Yb3H8 (P-31m): calculated and measured properties

Volume. Calculations give 9.35 Å³/atom with r2SCAN. Experiment gives 9.50 Å³/atom (diffraction).